Calculated properties

crystal; symmetry; system; theory; remark; result; experiment
HT-TiPtGe; Pnma; -; DFT (r2SCAN); -; "density of states within about 0.4 eV of the Fermi energy 0.400 states/eV per atom; Hill-averaged shear modulus GH 80.45 GPa; VRH-averaged elastic modulus E 211.0 GPa; Poisson's ratio from the Hill-averaged bulk and shear moduli 0.311; polycrystalline longitudinal sound velocity 5.114 km s⁻¹; polycrystalline transverse sound velocity 2.677 km s⁻¹"; -
CaAgTeI; R-3m, No. 166; -; DFT (r2SCAN); -; electron effective mass m* 0.30 mₑ; -
Cs2NbO3F; I4mm, No. 107; -; DFT-PBEsol; doubtful; electron effective mass m* 0.43 mₑ; -
chloranil (C6Cl4O2); -; at 3 GPa; HSE06+D3(BJ); without LO-TO splitting; highest optical phonon frequency at Γ 1786 cm-1; C6Cl4O2 (P21/c) at ambient pressure: highest zone-centre phonon 1690 cm⁻¹ (powder, FTIR absorption)
SrCaFePbO6; F-43m, No. 216; -; CHGNet 0.3.0 (machine-learned potential); -; wavenumber of the lowest-lying optical phonon at the Brillouin zone centre (negative if imaginary) -218.0 cm-1; -
P; R-3m; started as R-3m; vdW-DF3-opt2; -; volume per atom 18.0 Å³/atom; P (Cmce): volume 19.03 Å³/atom (293 K, diffraction)
Rb2FeBr5; I4mm, No. 107; -; PBE0-1/3; not the ground state; largest local magnetic moment (spin contribution) 4.054 μ_B; -
FeNb2S6; Cm, No. 8; -; PET-OMat-S+D3(BJ) (machine-learned potential); -; volume per atom 17.4 Å³/atom; -
Sc3TaCo4; P4/mmm; -; PBEsol+DMFT; -; "largest long-lived d-shell local moment in the paramagnetic state 0.372 μ_B; maximum equal-time d-shell moment 1.472 μ_B; quasiparticle mass enhancement 1/Z 1.543"; -
TlPtBiO6; P312, No. 149; -; DFT (LDA); -; density of states within about 0.2 eV of the Fermi energy 0.189 states/eV per atom; -
Ne; Im-3m; +1% biaxial strain in the (001) plane; rVV10; doubtful: two programs disagree under rVV10; volume per atom 16.9 Å³/atom; -
FeCo2Ru5; Cmmm, No. 65; -; DFT-PBEsol; not the ground state; magnetic moment per atom 0.16 μB per atom; -
Lu5BiS4; Immm, No. 71; -; hybrid DFT (HSE06); -; E_form -1.69 eV per atom; -
WSe2; P-6m2; +1.8% shear strain between [11-20] and [1-100]; DFT (r2SCAN); doubtful; electron effective mass m* 0.54 mₑ; -
V3Co2Pt; P4/mmm, No. 123; -; hybrid DFT (HSE06); -; E_form -0.07 eV per atom; -
CrBiS2; C2/m, No. 12; -; SevenNet-l3i5 (machine-learned potential); -; volume per atom 21.8 Å³/atom; -
Y3NbO7; Pnma, No. 62; -; DFT (r2SCAN); -; "wavenumber of the lowest-lying optical phonon at the Brillouin zone centre (negative if imaginary) 30.18 cm-1; mean clamped-ion dielectric constant 4.395; directionally averaged long-wavelength refractive index 2.096"; -
ScPb2VO6; P4/mmm; -; DFT-PBEsol; -; E_form -2.14 eV per atom; -
ordered SnS0.5Se0.5; -; 2D sheet, +2.25% biaxial strain in its plane; DFT-PBEsol; -; "orientationally averaged effective hole mass (harmonic average) 0.205 mₑ; strain energy Es 7.799 meV atom⁻¹; mean normal membrane stress (tension positive) 1.213 N/m"; -
K2PtBr6; P4/mnc, No. 128; +2.25% biaxial strain in the (001) plane; HSE06@PBE; -; computed Eg (direct) 2.300 eV; -
KClF6; R-3m, No. 166; -; DFT (r2SCAN); -; orientationally averaged effective hole mass (harmonic average) 4.244 mₑ; -
PtSnSe3; P1, No. 1; Cm order; r²SCAN+rVV10; -; density of states within about 0.4 eV of the Fermi energy 0.304 states/eV per atom; -
Hf6NO; P3; -; OFR2; doubtful: it includes the strain energy of another functional's geometry; E_form -1.27 eV per atom; -
Ag2In5; C2/m; -; AM05; -; volume per atom 22.6 Å³/atom; -